Simulation summary

Compound, Symmetry, Case, expt., Functional, Remark, Result
ordered Mg0.5Cd0.25Zn0.25O, "C2, #5", -, -, DFT (PBEsol), -, density ρ 5.787 g/cm³; average nearest-neighbor distance 2.106 Å; cell length a 5.347 Å; unit-cell edge length b 9.264 Å; cell length c 10.25 Å; conventional unit-cell parameter β 100.2 degrees
Ru3Pt, "Pm-3m, #221", same cell size and shape as Fe3Pt, -, PET-OMat-S (machine-learned potential), -, bulk modulus K 441 GPa
ordered Sn0.5Ge0.5O2, "Cmmm, #65", under uniaxial strain of +2.4% in the [010] direction, -, DFT (PBEsol), -, elastic strain energy 7.003 meV atom⁻¹; axial stress under uniaxial loading (tensile positive) 8.703 GPa
CuSnAl2S5, "P3m1, #156", pressurized to 4 GPa, -, rev-vdW-DF2, -, cell volume per atom 17.3 Å³/atom
GeSSe, "P3m1, #156", -, -, r²SCAN+rVV10, -, calculated electronic band gap 0.31 eV
CoNi3Si8, "C2/m, #12", under uniaxial strain of +1% in the [010] direction, -, DFT (PBEsol), -, longest Si–neighbour distance in the first coordination sphere 2.682 Å; average strain perpendicular to the loading direction -0.262 %
Ba2HfRuO6, P4/mmm, -1.6% biaxial strain in the (001) plane, -, DFT (r2SCAN), not the ground state, cell volume per atom 13.4 Å³/atom
ScAl3O6, "Cm, #8", +1% equibiaxial strain in (100), -, DFT (PBE), -, reciprocal of the direction-averaged inverse hole effective mass 2.646 mₑ; elastic strain energy 1.729 meV atom⁻¹; average in-plane stress (tensile positive) 3.003 GPa
CoTi, P-3m1, -, -, DFT (PBEsol), -, N(E) within ~0.2 eV of EF 1.353 states/eV per atom; spin polarisation of the electronic states near the Fermi level -41.68 %; largest local spin magnetic moment μ_spin 1.809 μ_B
CaGa2S4, Cccm, +1.5% uniaxial strain along [100], "unstrained CaGa2S4 (P21/c): volume 22.55 Å³/atom (270 K, diffraction)", DFT (PBEsol), -, cell volume per atom 21.5 Å³/atom
HfTeO2, -, two-dimensional structure, -, SevenNet-l3i5 (machine-learned potential), -, formation energy from the elements -2.21 eV per atom
Zn3SeTe2, I-4m2, +1.2% uniaxial strain along [001], -, DFT (PBEsol), -, cell length a 4.181 Å; cell length c 17.90 Å; density ρ 5.628 g/cm³; average nearest-neighbor distance 2.549 Å; min. Zn–1NN distance 2.487 Å; longest Zn–neighbour distance in the first coordination sphere 2.611 Å
antifluorite Rb2Se, -, -, -, HSE03, -, calculated electronic band gap 2.57 eV
ScZn2S3F, P-6m2, -, -, PET-MAD-S 1.6 (machine-learned potential), -, cell volume per atom 15.6 Å³/atom
V2Se5, "Cmmm, #65", -, -, PET-OMat-S (machine-learned potential), -, total energy with respect to the I4/mmm structure -80.49 meV atom⁻¹
ordered MoSe0.75Te1.25, "P3m1, #156", -, -, rev-vdW-DF2, -, cell length a 3.448 Å; cell length c 27.37 Å; density ρ 7.420 g/cm³; average nearest-neighbor distance 2.642 Å